Simulation summary

In the lab, VN (Fm-3m) shows a volume of 8.77 Å³/atom (diffraction). With PBEsol, we obtain for rock salt VN (Fm$\bar{3}$m, cubic) a volume of 8.5 Å³ per atom. With PET-MAD-S 1.6 (machine-learned potential), we obtain for Nb$_4$AsP$_3$ (C2, monoclinic) a volume of 16.4 Å³ per atom. With PET-OMat-S+D3(BJ) (machine-learned potential), we obtain for CdSiMoO6 (P312) (+1.2% uniaxial strain along [1-100]) a volume of 11.4 Å³ per atom. Calculations on SiGe (Cm, monoclinic) with PBEsol yield a volume of 21.5 Å³ per atom. Calculations on Nb2TiVO8 (Cm) with PET-OMat-S (machine-learned potential) yield a volume of 13.5 Å³ per atom. Calculations on Mn$_2$NiO$_3$ (P$\bar{3}$m1, trigonal) with PBE yield a volume of 10.3 Å³ per atom. Calculations on Li$_4$FeF$_7$ (F$\bar{4}$3m, cubic) with PBE+U yield a volume of 12.3 Å³ per atom. Calculations on Ga3AlO6 (Cm) (-1.5% biaxial strain in the (010) plane) with GFN1-xTB (tight binding) yield a volume of 10.8 Å³ per atom. Experimentally, ZrSiO4 (I41/amd) at ambient pressure has a volume of 10.86 Å³/atom (diffraction). With rigid-ion Morse (force field), we obtain for ZrSiO4 (Cmmm) (at 3 GPa) a volume of 10.4 Å³ per atom. Calculations on NaSnSb (P63mc) with PET-MAD-S 1.6 (machine-learned potential) yield a volume of 31.3 Å³ per atom. Calculations on SnGeO4 (Cmmm) (+1.5% uniaxial strain along [010]) with PET-MAD-S 1.6 (machine-learned potential) yield a volume of 10.8 Å³ per atom. With PBE, we obtain for InLiO (P$\bar{4}$2m, tetragonal) a volume of 17.2 Å³ per atom. Experiment gives HfGa2 (I41/amd) a volume of 17.36 Å³/atom (diffraction). With MACE-MPA-0 (machine-learned potential), we obtain for HfGa$_2$ (P6/mmm, hexagonal) a volume of 17.1 Å³ per atom. With PET-OMat-S (machine-learned potential), we obtain for ZrPtPd$_2$Si$_4$ (Pm, monoclinic) (at 8 GPa) a volume of 14.8 Å³ per atom. With MACE-MPA-0 (machine-learned potential), we obtain for MgZn$_3$Te$_4$ (Pmm2, orthorhombic) a volume of 31.0 Å³ per atom. With PBE, we obtain for Ho4Mn3B6 (R-3m) a volume of 13.3 Å³ per atom. In experiments on unstrained Ag2O (Pn-3m), the volume is 17.50 Å³/atom (diffraction). Calculations on cubic Ag2O (Pn-3m) (+1.6% biaxial strain in the (110) plane) with r2SCAN yield a volume of 17.9 Å³ per atom. With PBE, we obtain for Ti$_2$Pt$_2$AlP (R3m, rhombohedral) a volume of 17.4 Å³ per atom. Calculations on Sn$_2$HfZrO$_6$ (R3m, rhombohedral) (at 6 GPa) with PET-OMAD-S (machine-learned potential) yield a volume of 13.6 Å³ per atom. Experiment gives SnO2 (P42/mnm) a volume of 11.92 Å³/atom (diffraction). Calculations on SnO$_2$ (P3$_2$21, trigonal) with PET-OMAD-S+D3(BJ) (machine-learned potential) yield a volume of 15.0 Å³ per atom. With PBEsol, we obtain for Pb$_3$HfTi$_2$O$_9$ (Cmmm, orthorhombic) a volume of 12.7 Å³ per atom. Experimentally, Hf2Au (I4/mmm) has a volume of 20.19 Å³/atom (diffraction). Calculations on Hf$_2$Au (I4/mmm, tetragonal) with revTPSS yield a volume of 19.8 Å³ per atom. As measured, NiAs2 (Pnnm) has a volume of 16.29 Å³/atom (diffraction). Calculations on NiAs2 (Fm-3m) with PBEsol yield a volume of 16.1 Å³ per atom. Calculations on CoPtNi (P3m1, trigonal) with PBEsol yield a volume of 12.3 Å³ per atom.